Cd₆Cu (R3̄, rhombohedral) / HSE12s / computed electronic band gap: 0.0 eV
ordered SrZr₀.₅Ti₀.₅N₂ (P4mm, tetragonal) / HSE06 / computed electronic band gap: 2.0 eV
AgMg₅ (I4/mcm, tetragonal) / HSEsol / computed electronic band gap: 0.0 eV
Ba₃In₂As₂P₂ (Cm, monoclinic), +1.5% biaxial strain in the (001) plane / HSE06 / computed electronic band gap: 0.8 eV
PdAu₂InBi (P3m1, trigonal) / r2SCAN+rVV10 / computed electronic band gap: 0.0 eV
hexagonal WO3 (P6/mmm), +2% biaxial strain in the (11-20) plane / HSE06 / computed electronic band gap: 1.6 eV; vs experiment: WO3 (P6/mmm): band gap 2.81 eV (nanostructure, UV-vis diffuse reflectance)
Rb₂SiH₆ (Fm3̄m, cubic) / DD-r2SCANH / computed electronic band gap: 4.6 eV
NaBaTiBiO₆ (F4̄3m, cubic) / DD-r2SCANH / computed electronic band gap: 2.7 eV
Ga₂BN₂Sb (P3m1, trigonal), on the lattice of Al2BN2Sb / HSE06 / computed electronic band gap: 0.0 eV
LiBi₂NbO₆ (R3, rhombohedral), R3 order with 67% unlike pairs / HSE06 (remark: doubtful: a label or description may not fit the structure that was computed) / computed electronic band gap: 3.6 eV
TlYbBr₃ (Pm3̄m, cubic), on the lattice of CsYbBr3 / HSE06 (remark: 4f levels left out) / computed electronic band gap: 4.4 eV
HfZrCuAuSn₄ (Pmm2, orthorhombic) / r2SCAN / computed electronic band gap: 0.0 eV
Au₄Ag₂Bi₃ (C2/m, monoclinic) / vdW-DF-cx / computed electronic band gap: 0.0 eV
TiRuPd₂Si₅ (P3m1, trigonal) / PBEsol / computed electronic band gap: 0.0 eV
PbWSSe3 (Pm) / LAK / computed electronic band gap: 0.0 eV
copper aluminum telluride (Pmn2₁, orthorhombic) / PBE0 / computed electronic band gap: 1.6 eV; vs experiment: CuAlTe2 (I-42d): band gap 2.06 eV
AgGaSe2 (P-4m2) / r2SCAN0 / computed electronic band gap: 1.9 eV; vs experiment: AgGaSe2 (chalcopyrite, I-42d): band gap 1.83 eV (300 K)
CoIn₃ (P4₂/mnm, tetragonal), +2.25% uniaxial strain along [110] / PBEsol / computed electronic band gap: 0.0 eV
wurtzite-stannite Cu₂HgGeS₄, at 4 GPa / LDA / computed electronic band gap: 0.5 eV; vs experiment: Cu2HgGeS4 (high-temperature orthorhombic, Pmn21) at ambient pressure: band gap 1.6 eV
HfIrSi (P-62m) / PBEsol / computed electronic band gap: 0.0 eV; vs experiment: HfIrSi (C37 (Co2Si type), Pnma): band gap 0 eV (a metal, no gap)
Y₂GeBr₂ (P3̄m1, trigonal) / LDA / computed electronic band gap: 0.0 eV
ScIn₃C₃ (P6₃/mmc, hexagonal) / HSE06 / computed electronic band gap: 1.1 eV
Ba2ZrO4 (I4/mmm), on the lattice of Ba2AlO4 / HSE06 / computed electronic band gap: 4.7 eV
carbon monoxide (Pnma, orthorhombic), at 1 GPa / rev-vdW-DF2 / computed electronic band gap: 4.8 eV
GeSc₂S₄ (Cmme, orthorhombic) / HSEsol (remark: doubtful: the cell's symmetry or starting geometry may have kept it from a lower structure) / computed electronic band gap: 0.8 eV
Mo₃VS₂Se₆ (Pm, monoclinic) / vdW-DF-C09 / computed electronic band gap: 0.0 eV
Ga₅AlP₂As₄ (Pmm2, orthorhombic), +5.4% shear strain between [010] and [001] / optB88-vdW / computed electronic band gap: 0.7 eV
Fe₂Pd₈Ni (C2/m, monoclinic) / PBEsol+DMFT / computed electronic band gap: 0.0 eV
CsMg2Pb2As3 (Pmmm) / TASK / computed electronic band gap: 0.0 eV
Mo₃Si₂ (P4/mbm, tetragonal) / HSE06 / computed electronic band gap: 0.0 eV
TaPd (P4/mmm, tetragonal) / LDA+SOC / computed electronic band gap: 0.0 eV
Ni₇Ag (Fm3̄m, cubic), on the lattice of Cu7Ag / HSE06 / computed electronic band gap: 0.0 eV